DFT results

compound  space group  system  theory  remark  result  measured
ordered TiS0.5Te1.5  P3m1  fixed Mo2STe3 cell  optB88-vdW  -  electronic density of states near the Fermi level (within about 0.2 eV) 0.610 states/eV per atom  -
FeAs2  Pnnm  -  PET-MAD-S 1.6 (machine-learned potential)  -  V/N 15.0 Å3/atom  volume = 15.19 Å³/atom (diffraction)
NaNiZrF7  Cmcm  -  r²SCAN  -  largest atomic spin magnetic moment 1.790 μB  -
Hf2ZrTiN4  Pmm2  (001) in-plane biaxial strain of -1%  GGA-PBE  -  electronic density of states near the Fermi level (within about 0.2 eV) 0.353 states/eV per atom; strain energy 3.889 meV per atom; mean biaxial stress (tension positive) -5.335 GPa  -
Bi2CrO5  Cmc2_1  -  PBE+U  -  V/N 15.2 Å3/atom  -
MgPb2SSe2  P-3m1  -  GGA-PBEsol  -  calculated lowest direct bandgap 0.554 eV  -
Ca2SbPS6  Fm-3m  -  SevenNet-0 (machine-learned potential)  without LO-TO splitting  maximum zone-center phonon frequency (no LO-TO splitting) 409 cm-1  -
MgMnSSe  Pmm2  -  LDA  not the ground state  net spin moment 1.25 μB/atom  -
CaSn  Cmcm  -  LDA  doubtful  average Fermi velocity 3.855 10⁵ m/s  -
LiH  Fm-3m  +1.6% uniaxial strain along [111], other dimensions held  PET-OMAD-S (machine-learned potential)  -  strain energy 0.630 meV per atom; uniaxial tensile stress (negative in compression) 1.724 GPa  -
Co3Ni3PdZn  P4mm  biaxially strained by -1.5% in the (110) plane, cell otherwise fixed  GGA-PBEsol  -  average distance from each atom to its closest neighbor 2.432 Å; shortest Co–neighbor distance in the first coordination shell 2.390 Å; maximum first-shell bond length around cobalt 2.592 Å  -
Ta3Ir3Ge2Si  P-6  -  r²SCAN  -  calculated band gap E_g 0.00 eV  -